Simulation summary

CrCo2Ge (P4/mmm) by r2SCAN meta-GGA → formation energy per atom 0.0 eV atom⁻¹
orthorhombic ordered Co2TaSi1.5Ge0.5 (Amm2), lattice fixed to that of Co4V2Si3Ge by r2SCAN meta-GGA → mean NN distance 2.321 angstrom, average Ta-site bond length (16 nearest neighbors) 2.929 angstrom
orthorhombic Ta3B4 (Immm) by BEEF-vdW → cell volume per atom 10 Å3/atom; vs lab value: volume = 10.30 Å³/atom (diffraction)
cubic VFe2Al (Fm-3m), -0.5% isotropic strain within the (001) plane by r2SCAN meta-GGA → computed electronic band gap 0.2 eV